At the PET-OMAD-S (machine-learned potential) level, O3-lithium cobaltate (under 15 GPa) shows a bulk modulus of 211 GPa. Measurements on LiCoO2 (R-3m) at ambient pressure find a bulk modulus of 149.2 GPa. At the PET-OMAD-S (machine-learned potential) level, CdPbSnSe3 (cadmium lead tin selenide) (#156) shows a bulk modulus of 55 GPa. At the DFT (PBEsol) level, In2AlN3 (indium aluminum nitride) (#164) (under uniaxial strain of -2.4% in the [0001] direction) shows a bulk modulus of 215 GPa. According to PET-OMAD-S (machine-learned potential), γ-cuprous iodide (#216) has a bulk modulus of 49 GPa. In the lab, it shows a bulk modulus of 35.5 GPa. At the DFT (PBEsol) level, ordered HgTe0.5S0.5 (#115) shows a bulk modulus of 49 GPa. According to PET-OMAD-S (machine-learned potential), anatase TiO2 (I41/amd) (at 7.5 GPa) has a bulk modulus of 197 GPa. Measurements on TiO2 (anatase, I41/amd) find a bulk modulus of 179 GPa (K' refined as 4.5, high-pressure X-ray diffraction). At the DFT (PBEsol) level, ScInGaN3 (scandium indium gallium nitride) (#156) shows a bulk modulus of 203 GPa. According to DFT (PBEsol), LuBi2O4I (#123) has a bulk modulus of 76 GPa. At the DFT (PBEsol) level, collapsed tetragonal calcium iron arsenide shows a bulk modulus of 105 GPa. According to DFT (PBEsol), hexagonal magnesium diboride has a bulk modulus of 152 GPa. Experimentally, it has a bulk modulus of 142.5 GPa (ceramic, resonant ultrasound spectroscopy). At the DFT (PBEsol) level, Ba3Al3Si2GeH3 (#146) shows a bulk modulus of 53 GPa. According to DFT (PBEsol), AlB2N2P (I-4m2) (+2.4% biaxial strain in the (001) plane) has a bulk modulus of 192 GPa.